Calculated properties

Within PBEsol, tetragonal Ir4NiAu (space group P4/mmm) (remark: without LO-TO splitting) is found to have a highest-frequency Γ mode without LO–TO splitting of 240 cm^-1.
OsB (space group P-6m2) was studied in TPSS, where its mean density of states in a window of roughly ±0.2 eV centred on E_F equals 0.260 states/eV per atom and its average electron speed at the Fermi level equals 7.478 10⁵ m/s.
LuScCCl2 (space group P2/m) was studied in SevenNet-l3i5+D3(BJ) (machine-learned potential), where its formation enthalpy equals -1.7 eV atom⁻¹.
Within RPA@r2SCAN, tetragonal TaCoPtZn (space group I-4m2) is found to have a formation enthalpy of -0.4 eV atom⁻¹.
Within r2SCAN+SOC, tetragonal CaIrSn (space group P4/nmm) (biaxially strained by -1.5% in the (001) plane) is found to have a mean density of states in a window of roughly ±0.2 eV centred on E_F of 0.513 states/eV per atom, a total energy per atom referenced to zero strain of 5.718 meV/atom and a mean biaxial stress (tension positive) of -2.607 GPa.
Within MACE-MPA-0 (machine-learned potential), rhombohedral Ti3Mo2 (space group R-3m) (biaxially strained by -1% in the (0001) plane) (remark: without LO-TO splitting) is found to have a highest-frequency Γ mode without LO–TO splitting of 229 cm^-1.
cubic V4FeW3 (space group Im-3m) (+1.8% shear, axes [110] and [001]) was studied in PET-OMAD-S (machine-learned potential) (remark: without LO-TO splitting), where its highest-frequency Γ mode without LO–TO splitting equals 314 cm^-1.
Within LDA (VWN), monoclinic IrPt5 (space group P2/m) is found to have a mean density of states in a window of roughly ±0.4 eV centred on E_F of 1.458 states/eV per atom.
Within HSE06, HfO2 (space group Pa-3) is found to have a volume per atom of 11 Å^3/atom. In experiments on HfO2 (P21/c), the volume is 11.53 Å³/atom (diffraction).
Within HSE06, orthorhombic HfTi2GeO8 (space group Imm2) is found to have a formation enthalpy of -2.9 eV atom⁻¹.
orthorhombic BaSr2SiO5 (space group Fmmm) was studied in PBEsol, where its maximum zone-centre vibrational frequency of the computational cell equals 903.3 cm^-1.
Within r²SCAN, tetragonal Rb5AgO2Te (space group P4/mmm) is found to have a formation enthalpy of -1.1 eV atom⁻¹.
RuB (space group P-6m2) was studied in PBEsol+DMFT, where its max. long-lived d moment (PM state) equals 0.070 Bohr magnetons, its largest unscreened (instantaneous) d-shell local moment equals 1.508 Bohr magnetons and its quasi-particle mass in units of the bare band mass equals 1.121.
orthorhombic V4ReMo3 (space group Fmmm) was studied in r²SCAN (remark: without LO-TO splitting), where its highest-frequency Γ mode without LO–TO splitting equals 312 cm^-1.
rhombohedral Sc3InS6 (space group R3) was studied in PBEsol, where its elastic stiffness c13 equals 63.89 GPa, its elastic stiffness c33 equals 123.8 GPa, its elastic stiffness c44 equals 33.90 GPa, its Poisson's ratio from the Hill-averaged bulk and shear moduli equals 0.338, its isotropic aggregate V_P equals 5.994 km/s and its speed of sound (shear waves, polycrystal) equals 2.963 km/s.
BaCu2InS4 (space group I-42m) was studied in PBEsol, where its elastic stiffness c33 equals 64.53 GPa, its elastic stiffness c44 equals 20.50 GPa, its Poisson's ratio from the Hill-averaged bulk and shear moduli equals 0.342, its isotropic aggregate V_P equals 4.326 km/s, its speed of sound (shear waves, polycrystal) equals 2.121 km/s and its Debye temperature from elastic wave velocities equals 255.3 K.
Within SCAN+rVV10, monoclinic Ag2GeSeTe (space group P2_1/m) (remark: doubtful: it includes the strain energy of another functional's geometry) is found to have a formation enthalpy of 0.0 eV atom⁻¹.
Within HSE06, hexagonal GdIr3Pt2 (space group P6/mmm) is found to have an elastic stiffness c13 of 146.4 GPa, an elastic stiffness c33 of 479.0 GPa, an elastic stiffness c44 of 114.5 GPa, a max. atomic spin moment m_s of 7.072 Bohr magnetons, a Poisson's ratio from the Hill-averaged bulk and shear moduli of 0.303 and an isotropic aggregate V_P of 4.641 km/s.
Within HSE06, monoclinic Cu2MnGeSe3Te (space group Cm) is found to have a net magnetization of 0.6 μB/atom.
Cu2MgSiSe2Te2 (space group C2) was studied in r²SCAN, where its formation enthalpy equals -0.5 eV atom⁻¹.
Within PBEsol, tetragonal CaNiRuSi2 (space group I-4m2) is found to have a K_0 of 128 GPa.
Within PBEsol, tetragonal ZrIr2Zn (space group P4/mmm) (remark: without LO-TO splitting) is found to have a highest-frequency Γ mode without LO–TO splitting of 225 cm^-1.
Within MACE-MPA-0 (machine-learned potential), triclinic Pt3Se6S2 (space group P1) is found to have a Hill-averaged shear modulus G_H of 34.47 GPa, an E_VRH of 86.61 GPa, a maximum zone-centre vibrational frequency of the computational cell of 300.4 cm^-1, a Poisson's ratio from the Hill-averaged bulk and shear moduli of 0.256, an isotropic aggregate V_P of 3.568 km/s and a speed of sound (shear waves, polycrystal) of 2.042 km/s.
tetragonal LaRu2SiAs (space group I4mm) (at 6 GPa) was studied in r²SCAN, where its volume per atom equals 17 Å^3/atom.
Within PBEsol, orthorhombic ScAlGa (space group Cmcm) is found to have a mean density of states in a window of roughly ±0.2 eV centred on E_F of 0.517 states/eV per atom, a Hill-averaged shear modulus G_H of 55.45 GPa, an E_VRH of 137.8 GPa, an intraband plasma frequency ω_p (isotropic average) of 4.106 eV, a directionally averaged resistivity–mean free path product of 14.56 10⁻¹⁶ Ω m² and a Poisson's ratio from the Hill-averaged bulk and shear moduli of 0.242.
Within r²SCAN, hexagonal HfRhPt (space group P6_3/mmc) is found to have an intrinsic resistivity at 300 K of 45 μΩ cm.
Within HSE06, cubic Ba2IrNiO6 (space group Fm-3m) (biaxially strained by +1% in the (001) plane) (remark: doubtful: two programs disagree under PBEsol) is found to have a minimum first-shell distance around O of 1.919 Å, a longest O bond length in the first coordination shell of 2.125 Å and an out-of-plane strain ε_⊥ for the (001) orientation of -0.912 %.
CsCl-type RhIn (space group Pm-3m) (-1.6% biaxial strain in the (110) plane) was studied in HSE06, where its volume per atom equals 16 Å^3/atom. Experimentally, unstrained RhIn (Pm-3m) has a volume of 16.32 Å³/atom (diffraction).
Within rVV10, hexagonal gallium monosulfide (+2.25% shear, axes [1-100] and [11-20]) is found to have a calculated energy band gap of 1.1 eV. Experimentally, unstrained GaS (P63/mmc) has a band gap of 2.53 eV.
Within r2SCAN+D3(BJ)-ATM, monoclinic Na2Cu2ZrTe4 (space group C2/m) is found to have a formation enthalpy of -0.8 eV atom⁻¹.
Within PET-OMAD-S (machine-learned potential), rhombohedral Ga3B2P3Sb2 (space group R3m) (biaxially strained by -0.5% in the (0001) plane) is found to have a minimum optical phonon frequency ω_min at the Γ point (imaginary modes negative) of 32.47 cm^-1.
Within MACE-MPA-0 (machine-learned potential), monoclinic Sr2ZnO2I2 (space group C2/m) is found to have a Hill-averaged shear modulus G_H of 10.88 GPa, an E_VRH of 29.91 GPa, a Poisson's ratio from the Hill-averaged bulk and shear moduli of 0.375, an isotropic aggregate V_P of 3.321 km/s, a speed of sound (shear waves, polycrystal) of 1.485 km/s and a Debye temperature from elastic wave velocities of 169.9 K.